DFT results

crystal	space group	case	functional	remark	result	measured
CdMnSe2	C2/m	+1% (010) biaxial strain, out-of-plane dimension fixed	PET-OMat-S (machine-learned potential)	-	energy relative to the unstrained cell 1.899 meV/atom; mean in-plane stress, positive in tension 1.337 GPa	-
Na2PtO2	Immm	-	DFT (PBEsol)	doubtful	hole mass (harmonic mean over directions) 2.281 m_e	-
Pb2Cd2SnTe5	R3m	-1.5% biaxial strain in the (0001) plane	DFT (r2SCAN)	-	volume 31.0 Å³/atom	-
Fe7Ni	C2/m	+1.6% uniaxial strain along [100], other dimensions held	EAM (force field)	-	energy relative to the unstrained cell 3.323 meV/atom; uniaxial stress, positive in tension 5.556 GPa	-
SiP2O7	P21/c	-	PBE+D3(BJ)	-	formation energy -2.11 eV/atom	-
ordered GaP0.2As0.8	Cm	-	PET-OMat-S+D3(BJ) (machine-learned potential)	-	formation energy -0.31 eV/atom	-
SnF2	P41212	(110) plane strained biaxially by +2%	DFT (PBE)	-	volume 20.8 Å³/atom	unstrained SnF2 (P212121): volume = 18.11 Å³/atom (diffraction)
zinc blende BP	F-43m	(001) plane strained biaxially by +2.25%	PET-OMat-S (machine-learned potential)	without LO-TO splitting	highest zone-center phonon 775 cm-1	unstrained BP (zinc blende, F-43m): highest zone-centre phonon = 794 cm⁻¹ (300 K, Raman scattering)
Mo3Ru3P2	Pm	-	PET-MAD-S 1.6 (machine-learned potential)	-	bulk modulus 246 GPa	-
NbMoSe3Te	P3m1	(0001) plane strained biaxially by +0.8%	DFT-LDA	-	computed band gap 0.00 eV	-
Hf3Ge2SiN8	Pm	-	DFT (r2SCAN)	-	electron effective mass 0.42 m_e	-
CsGeI3	Pnma	-	HSE06@PBE	-	computed smallest direct gap 3.035 eV	CsGeI3 (R3m): band gap = 1.6 eV
Cs2AgScF6	Fm-3m	cell parameters taken from Cs2AgGaF6	DFT (PBEsol)	-	lowest optical phonon at the zone centre (negative if imaginary) 74.79 cm⁻¹	-
GeAs2S2Te2	R-3m	-	vdW-DF2	-	volume 27.2 Å³/atom	-
ordered Ta0.5Nb0.5N	P-6	-	DFT (PBEsol)	-	volume 11.2 Å³/atom	-
ZrO2	P42/nmc	-4.5% (100) biaxial strain, out-of-plane dimension fixed	DFT (PBE)	-	lowest optical phonon at the zone centre (negative if imaginary) 146.7 cm⁻¹; mean electronic relative permittivity 5.602; long-wavelength refractive index (mean over directions) 2.367	ZrO2 (tetragonal, P42/nmc): refractive index = 2.05 (film, visible region, approximate); unstrained ZrO2 (tetragonal, P42/nmc): electronic permittivity = 4.9 (orientation average)